## AuCu3-type YPt3
PBEsol results
volume per atom: 16.7 Å³ per atom
experiment: volume = 16.93 Å³/atom (diffraction)

## RbLaS2 (space group R-3m, #166)
LDA results
volume per atom: 28.8 Å³ per atom
experiment: volume = 30.54 Å³/atom (293 K, diffraction)

## InN, pressurized to 3 GPa
GFN1-xTB (tight binding) results
volume per atom: 16.8 Å³ per atom
experiment: InN (P63mc) at ambient pressure: volume = 15.39 Å³/atom (diffraction)

## rock-salt SiC (space group Fm-3m)
r²SCAN results
volume per atom: 8.2 Å³ per atom
experiment: SiC (24-layer polytype, R3m): volume = 10.37 Å³/atom (diffraction)

## A15 V3Ge (space group Pm-3n)
LDA results
volume per atom: 12.7 Å³ per atom
experiment: volume = 13.55 Å³/atom (diffraction)

## MoCo2Al (space group P4/mmm, #123)
r²SCAN results
volume per atom: 11.9 Å³ per atom

## tetragonal MgF2
PBE results
volume per atom: 11.3 Å³ per atom
experiment: volume = 10.73 Å³/atom (diffraction)

## IrAgCu2 (space group P3m1, #156)
r²SCAN results
volume per atom: 13.8 Å³ per atom

## Al2Pt (space group I4/mmm)
PET-OMat-S (machine-learned potential) results
volume per atom: 15.3 Å³ per atom
experiment: Al2Pt (Fm-3m): volume = 17.20 Å³/atom (diffraction)

## Al2SbP (space group R-3m)
LDA results
volume per atom: 18.9 Å³ per atom

## VMoCSi (space group P3m1, #156)
MACE-MPA-0 (machine-learned potential) results
volume per atom: 12.0 Å³ per atom

## FeSi-type PtAl, pressurized to 3 GPa
PBE results
volume per atom: 14.6 Å³ per atom